Calculated properties

compound, symmetry, observed, functional, remark, result
ThCrSi, P4/nmm, -, DFT-PBE, -, maximum atomic magnetic moment μ_max 2.13 μB; saturation magnetization 0.00 T; magnitude of the spin polarisation P at the Fermi energy 0.0 %; magnetic energy difference ΔE = E_other − E_FM (lowest-energy other order) -61 meV per magnetic atom
ThV2O6, C2/m, -, DFT-r2SCAN, -, maximum atomic magnetic moment μ_max 0.77 μB; saturation magnetization 0.00 T; magnetic energy difference ΔE = E_other − E_FM (lowest-energy other order) -2.6 meV per magnetic atom
trimanganese silicide (Mn3Si), Pm-3n, "Mn3Si (Fm-3m): ordered moment = 0.19 μB (single crystal, for Mn, single-crystal neutron diffraction)", DFT-r2SCAN, the magnetic order is undecided, maximum atomic magnetic moment μ_max 2.92 μB; saturation magnetization 0.00 T; magnitude of the spin polarisation P at the Fermi energy 0.0 %; magnetic energy difference ΔE = E_other − E_FM (lowest-energy other order) -180 meV per magnetic atom
Li2EuPb, Fm-3m, -, DFT-r2SCAN, -, maximum atomic magnetic moment μ_max 6.93 μB; saturation magnetization 0.00 T; magnitude of the spin polarisation P at the Fermi energy 0.0 %; magnetic energy difference ΔE = E_other − E_FM (lowest-energy other order) -4 meV per magnetic atom
magnesium ferrite (MgFe2O4), R3m, "MgFe2O4 (Fd-3m): saturation magnetisation = 0.14 T (298 K); MgFe2O4 (spinel, Fd-3m): ordered moment = 2.48 μB (for Fe, Fe3+ on octahedral B site, 14 mol% Mg on A sites, neutron diffraction)", DFT-r2SCAN, -, maximum atomic magnetic moment μ_max 3.85 μB; saturation magnetization 0.00 T; magnetic energy difference ΔE = E_other − E_FM (lowest-energy other order) -260 meV per magnetic atom
MgNi2TeO6, R3, -, r²SCAN+U, -, maximum atomic magnetic moment μ_max 1.70 μB; magnetic energy difference ΔE = E_other − E_FM (lowest-energy other order) -3 meV per magnetic atom
Heusler Co2ZrSn, Fm-3m, "saturation moment per atom = 0.45 μB (polycrystal, SQUID magnetometry)", DFT-PBE, -, maximum atomic magnetic moment μ_max 1.10 μB; saturation magnetization 0.37 T; magnitude of the spin polarisation P at the Fermi energy 100 %; magnetic energy difference ΔE = E_other − E_FM (lowest-energy other order) 81 meV per magnetic atom
LiTi2V2O6, C2/m, -, DFT-r2SCAN, -, maximum atomic magnetic moment μ_max 1.86 μB; saturation magnetization 0.00 T; magnetic energy difference ΔE = E_other − E_FM (lowest-energy other order) -223.8 meV per magnetic atom
C16 Zr2Fe, -, -, DFT-r2SCAN, -, maximum atomic magnetic moment μ_max 2.26 μB; saturation magnetization 0.32 T; magnitude of the spin polarisation P at the Fermi energy 28 %
Li2OsNbO6, R-3, -, DFT-r2SCAN, -, maximum atomic magnetic moment μ_max 1.23 μB; saturation magnetization 0.00 T; magnetic energy difference ΔE = E_other − E_FM (lowest-energy other order) -374 meV per magnetic atom
CuNi(OH)2F2, Fdd2, -, DFT-r2SCAN, -, maximum atomic magnetic moment μ_max 1.68 μB; saturation magnetization 0.00 T; magnetic energy difference ΔE = E_other − E_FM (lowest-energy other order) -29 meV per magnetic atom
FeMoO4, F-43m, -, DFT-PBE, -, maximum atomic magnetic moment μ_max 3.19 μB; saturation magnetization 0.30 T; magnitude of the spin polarisation P at the Fermi energy 100 %; magnetic energy difference ΔE = E_other − E_FM (lowest-energy other order) 40 meV per magnetic atom
KV4C2O3, P63/mmc, -, DFT-r2SCAN, -, maximum atomic magnetic moment μ_max 0.91 μB; saturation magnetization 0.00 T; magnitude of the spin polarisation P at the Fermi energy 0.0 %; magnetic energy difference ΔE = E_other − E_FM (lowest-energy other order) -42.4 meV per magnetic atom
Rb2CuPdCl6, P21, -, r²SCAN+rVV10, -, maximum atomic magnetic moment μ_max 0.58 μB; saturation magnetization 0.04 T; magnetic energy difference ΔE = E_other − E_FM (lowest-energy other order) 0.0 meV per magnetic atom
Fe3OsN4, I-42m, -, DFT-r2SCAN, -, maximum atomic magnetic moment μ_max 3.23 μB; saturation magnetization 1.27 T; magnitude of the spin polarisation P at the Fermi energy 99 %; magnetic energy difference ΔE = E_other − E_FM (lowest-energy other order) 33.5 meV per magnetic atom
NaNiO2, I-42d, "NaNiO2 (monoclinic Jahn-Teller distorted layered structure, C2/m): ordered moment = 1 μB (powder, for Ni, neutron diffraction)", r²SCAN+U, -, maximum atomic magnetic moment μ_max 1.84 μB; saturation magnetization 0.00 T; magnetic energy difference ΔE = E_other − E_FM (lowest-energy other order) -117 meV per magnetic atom
MnO, I-4m2, "MnO (rock-salt, Fm-3m): ordered moment = 4.7 μB (for Mn)", r²SCAN+U, -, maximum atomic magnetic moment μ_max 3.99 μB; saturation magnetization 0.00 T; magnetic energy difference ΔE = E_other − E_FM (lowest-energy other order) -178 meV per magnetic atom
LiAgGaF6, C2/c, -, DFT-r2SCAN, -, maximum atomic magnetic moment μ_max 0.61 μB; saturation magnetization 0.00 T; magnetic energy difference ΔE = E_other − E_FM (lowest-energy other order) -8 meV per magnetic atom
Ba2FeCrO8, I-4, -, r²SCAN+U, the magnetic order is undecided, maximum atomic magnetic moment μ_max 1.44 μB; saturation magnetization 0.12 T; magnetic energy difference ΔE = E_other − E_FM (lowest-energy other order) 0.0 meV per magnetic atom
FePd5Si, P4/mmm, -, DFT-r2SCAN, the magnetic order is undecided, maximum atomic magnetic moment μ_max 3.63 μB; saturation magnetization 0.48 T; magnitude of the spin polarisation P at the Fermi energy 1 %; magnetic energy difference ΔE = E_other − E_FM (lowest-energy other order) 3 meV per magnetic atom
CuCr2O4, I41/amd, "ordered moment = 2.61 μB (for Cr, the total of its ferrimagnetic and antiferromagnetic components, at 2 K, by neutron diffraction, on a powder)", r²SCAN+U, -, maximum atomic magnetic moment μ_max 2.40 μB
Mn4B6O13, I-43m, -, r²SCAN+U, -, maximum atomic magnetic moment μ_max 4.07 μB; saturation magnetization 0.00 T; magnetic energy difference ΔE = E_other − E_FM (lowest-energy other order) -44 meV per magnetic atom
Hg2FeWO6, P-1, -, r²SCAN+U, -, maximum atomic magnetic moment μ_max 3.92 μB; saturation magnetization 0.00 T; magnetic energy difference ΔE = E_other − E_FM (lowest-energy other order) -20 meV per magnetic atom
FeGa4N5, C2, -, DFT-r2SCAN, -, maximum atomic magnetic moment μ_max 3.41 μB; saturation magnetization 0.00 T; magnetic energy difference ΔE = E_other − E_FM (lowest-energy other order) -430 meV per magnetic atom
Co2PtZn2, I4/mmm, -, DFT-r2SCAN, -, maximum atomic magnetic moment μ_max 1.91 μB; saturation magnetization 0.64 T; magnitude of the spin polarisation P at the Fermi energy 41 %; magnetic energy difference ΔE = E_other − E_FM (lowest-energy other order) 5 meV per magnetic atom
Ba2MnGaO5, Imma, -, r²SCAN+U, -, maximum atomic magnetic moment μ_max 3.62 μB; saturation magnetization 0.35 T; magnitude of the spin polarisation P at the Fermi energy 100 %; magnetic energy difference ΔE = E_other − E_FM (lowest-energy other order) 13 meV per magnetic atom
Cu2CoGeS4, I-42m, -, DFT-PBE, -, maximum atomic magnetic moment μ_max 1.94 μB; saturation magnetization 0.00 T; magnetic energy difference ΔE = E_other − E_FM (lowest-energy other order) -62 meV per magnetic atom
Co2TeSe3, Pc, -, DFT-r2SCAN, -, maximum atomic magnetic moment μ_max 1.22 μB; saturation magnetization 0.21 T; magnitude of the spin polarisation P at the Fermi energy 100 %; magnetic energy difference ΔE = E_other − E_FM (lowest-energy other order) 68 meV per magnetic atom
LiMn6Ga2Sn4, P6/mmm, -, DFT-r2SCAN, -, maximum atomic magnetic moment μ_max 3.57 μB; saturation magnetization 0.00 T; magnitude of the spin polarisation P at the Fermi energy 0.0 %; magnetic energy difference ΔE = E_other − E_FM (lowest-energy other order) -43 meV per magnetic atom
Eu9O8Cl2, R-3m, -, DFT-PBE, -, maximum atomic magnetic moment μ_max 6.61 μB; saturation magnetization 2.08 T; magnitude of the spin polarisation P at the Fermi energy 86 %; magnetic energy difference ΔE = E_other − E_FM (lowest-energy other order) 0.0 meV per magnetic atom
MnCo3N, Pm-3m, -, DFT-r2SCAN, -, maximum atomic magnetic moment μ_max 3.88 μB; saturation magnetization 1.87 T; magnitude of the spin polarisation P at the Fermi energy 15 %
Rb2KMnF6, I4/m, -, r²SCAN+U, the magnetic order is undecided, maximum atomic magnetic moment μ_max 3.30 μB; saturation magnetization 0.27 T; magnetic energy difference ΔE = E_other − E_FM (lowest-energy other order) 0.0 meV per magnetic atom